Calculated properties

- Rb2SeS4 (space group C2/m, #12): r²SCAN+rVV10 ΔHf -0.7 eV atom⁻¹
- Ba3Na4S5 (space group R-3m, #166): r²SCAN+rVV10 ΔHf -1.9 eV atom⁻¹
- TiV2O7 (space group P63/mmc): r2SCAN ΔHf -2.7 eV atom⁻¹
- Cu3CaAs2 (space group R-3m, #166): HSE06+D3 ΔHf -0.4 eV atom⁻¹
- NbCoO4 (space group C2/m, #12): PBE ΔHf -1.9 eV atom⁻¹
- OsNi4ReTa4 (space group P4mm, #99): PBE ΔHf -0.4 eV atom⁻¹
- 4H-silicon carbide: PBE ΔHf -0.2 eV atom⁻¹ [observed: formation enthalpy -66.6 kJ/mol (4H)]
- LuLiOF2 (space group P21/m, #11): r2SCAN ΔHf -3.7 eV atom⁻¹
- L12 Pd3Fe: r2SCAN ΔHf -0.2 eV atom⁻¹ [observed: formation enthalpy -63.99 kJ/mol (high-temperature direct synthesis calorimetry)]
- Fe3PdB (space group Pm-3m): r2SCAN ΔHf 0.1 eV atom⁻¹
- β-indium(III) selenide: PBE ΔHf -0.5 eV atom⁻¹ [observed: In2Se3 (hexagonal): formation enthalpy -326 kJ/mol]
- BaCd2P2 (space group P-3m1): r2SCAN ΔHf -0.8 eV atom⁻¹